Calculated properties

Crystal	Space group	Case	Method	Remark	Highest phonon wavenumber at q = 0 (without LO–TO splitting) [cm⁻¹]	measured
CdCo3O4	Pm	-	CHGNet 0.3.0 (machine-learned potential)	not the ground state; without LO-TO splitting	410	-
NaCuBr2	P4/mmm	-	PET-MAD-S 1.6 (machine-learned potential)	without LO-TO splitting	220	-
Cr3Si-type Nb3Pt	-	-	PET-OMat-S (machine-learned potential)	without LO-TO splitting	293	-
CoAuSn8	C222	-	PBE	without LO-TO splitting	183	-
MgCdMnO3	P3m1	-	MACE-MPA-0 (machine-learned potential)	without LO-TO splitting	535	-
zinc telluride	P6_422	biaxial ε_∥ = +0.75%, (0001) plane	bond-order (force field)	doubtful: it relaxed to a cell whose proportions differ from the given one's by over 8%; without LO-TO splitting	251	unstrained ZnTe (F-43m): highest zone-centre phonon = 176.8 cm⁻¹ (inelastic neutron scattering at room temperature)
ordered InP0.5As0.5	P-4m2	uniaxial strain ∥ [001]: +2%, transverse dimensions constant	SevenNet-l3i5+D3(BJ) (machine-learned potential)	without LO-TO splitting	315	-
NaGa4	I4/mmm	biaxial ε_∥ = -2.4%, (001) plane	PBEsol	without LO-TO splitting	256	-
Fe2IrNi	P4/mmm	-	PET-OMat-S (machine-learned potential)	without LO-TO splitting	249	-
titanium mononitride	-	-	AM05	without LO-TO splitting	537	-
Ti2PdZn	P4/mmm	+2% biaxial strain in (001), no Poisson relaxation	MACE-MPA-0 (machine-learned potential)	without LO-TO splitting	189	-
ordered Ta0.25Nb0.75P	Pmm2	-	PET-OMAD-S (machine-learned potential)	without LO-TO splitting	382	-
Hf2ZrS6	P-3m1	-	PBE+D3(BJ)	without LO-TO splitting	349	-
sulphur	P3_221	ε_[1-100] = +3%, uniaxial	PBE+D3(BJ)	without LO-TO splitting	462	unstrained S (Fddd): highest zone-centre phonon = 476.8 cm⁻¹ (vibrational spectroscopy below 20 K)
YScInN3	I4mm	+2% biaxial strain in the (100) plane, other dimensions held	r2SCAN	without LO-TO splitting	566	-
K2PdC2	P-3m1	-	PBEsol	without LO-TO splitting	1828	highest zone-centre phonon = 1850 cm⁻¹ (powder, Raman)